Calculated properties

According to GGA-PBE, Ba3HfSn2O9 (P4/mmm) has a density of 7.302 g/cm³, a mean distance to the nearest neighbour of 2.266 Å, a lattice constant a of 4.199 Å, a lattice constant c of 12.54 Å and a mean distance from the Sn site to its 6 nearest neighbours of 2.096 Å.
At the GGA-PBEsol level, ordered Ge$_{0.5}$Si$_{0.5}$O$_2$ (C222$_1$) shows a volume of 15.5 Å³ per atom.
According to GGA-PBE, NaSrIn$_3$P$_4$ (P-43m) has a shear modulus (Hill average) of 13.16 GPa, a Young's modulus (Hill average) of 35.94 GPa, an elastic constant C11 of 66.52 GPa, an elastic constant C12 of 33.37 GPa and an elastic constant C44 of 11.27 GPa.
At the GGA-PBEsol level, Sr$_3$CrN$_3$ (P6$_3$/m) (+3% strain along [1-100], no Poisson relaxation) shows a density of states within about 0.4 eV of the Fermi level of 0.260 states/eV per atom.
According to PBE0@PBE, GeBi$_2$Sb$_2$Te$_7$ (P3m1) ((0001) plane strained biaxially by -0.8%) (remark: doubtful: the step to a band edge, which was taken from another method's bands, may not hold here) has a calculated smallest direct gap of 0.939 eV.
At the WC level, Cu$_3$Al (P6$_3$/mmc) (remark: doubtful: it includes the strain energy of another functional's geometry) shows a formation energy of -0.20 eV per atom. As measured, Cu3Al (phase not stated) has a formation enthalpy of -16.8 kcal/mol (298 K).
At the SevenNet-l3i5+D3(BJ) (machine-learned potential) level, hexagonal barium chloride (-1% uniaxial deformation along [11-20]) shows a volume of 29.2 Å³ per atom. Experiment gives unstrained BaCl2 (Fm-3m) a volume of 32.95 Å³/atom (diffraction).
At the GGA-PBEsol level, BaSrHfZrO$_6$ (R-3m) (+2% uniaxial deformation along [1-100]) shows an electron effective mass of 0.48 electron masses.
At the LAK level, ScIn$_3$O$_6$ (R3) ((0001) plane strained biaxially by +1.6%) shows an electron effective mass of 0.29 electron masses.
At the PET-OMat-S (machine-learned potential) level, Ta$_5$MoC$_6$ (C2/m) (remark: without LO-TO splitting) shows a highest zone-center phonon of 667 cm⁻¹.
According to r²SCANh, HgCdSeTe (Pmm2) has a calculated band gap of 0.58 eV.
At the GGA-PBE level, CoAg (P6$_3$/mmc) (NM calculation) (remark: doubtful) shows a density of states within about 0.4 eV of the Fermi level of 2.035 states/eV per atom.
According to GGA-PBEsol, ScGaO$_3$ (R3c) has a calculated band gap of 3.51 eV.
At the PBE+D3 level, Al$_3$PAs$_2$ (Imm2) (-1.5% uniaxial deformation along [010]) shows a hole mass (harmonic mean over directions) of 0.274 m_e.
According to SevenNet-l3i5 (machine-learned potential), La$_2$ScIn$_9$ (P-3m1) ((0001) plane strained biaxially by +2%) has a volume of 26.7 Å³ per atom.
At the GGA-PBE level, AlN (aluminum nitride) (-1.6% uniaxial deformation along [11-20]) shows a calculated smallest direct gap of 4.276 eV. Experimentally, unstrained AlN (wurtzite, P63mc) has a band gap of 6.1 eV (0 K).
At the optB88-vdW level, Cs$_2$NaFeF$_6$ (Fm-3m) shows a largest spin moment on one atom of 4.115 μB.
At the GGA-PBE level, Al2 Ga1 In1 O6 (R3, No. 146) ((0001) biaxial strain, ε = -0.8%) shows a hole mass (harmonic mean over directions) of 1.732 m_e, an energy relative to the unstrained cell of 2.035 meV/atom and a mean in-plane stress, positive in tension of -3.777 GPa.
At the SevenNet-l3i5+D3(BJ) (machine-learned potential) level, Al4S2SeTe (P3m1, trigonal) shows a bulk modulus of 26 GPa.
According to r²SCAN, a two-dimensional (2D) nanosheet of Sb$_2$SeTe$_2$ (+1.5% in-plane biaxial strain) (remark: doubtful) has a calculated smallest direct gap of 1.097 eV.
At the r²SCAN level, Ba$_4$PbSn$_5$O$_{15}$ (P4/mmm) (shear strain of +2.25% between the [100] and [001] directions) shows an energy relative to the unstrained cell of 2.224 meV/atom and a shear stress of 2.232 GPa.
At the PBE+D3(BJ) level, BiNbSe$_4$ (P-6m2) ((0001) plane strained biaxially by -1.2%) shows a lattice constant a of 3.523 Å, a lattice constant c of 13.23 Å, a density of 7.215 g/cm³, a mean distance to the nearest neighbour of 2.751 Å, a shortest distance from Se to its first shell of neighbours of 2.617 Å and a longest distance from Se to its first shell of neighbours of 2.885 Å.
At the SevenNet-0 (machine-learned potential) level, Cd2SeS (P-4m2) (-0.75% biaxial strain in the (001) plane) shows a lowest optical phonon at the zone centre (negative if imaginary) of 45.39 cm⁻¹.
According to LAK, Na$_3$In$_2$CoO$_6$ (C2/m) (remark: doubtful) has a hole mass (harmonic mean over directions) of 3.903 m_e.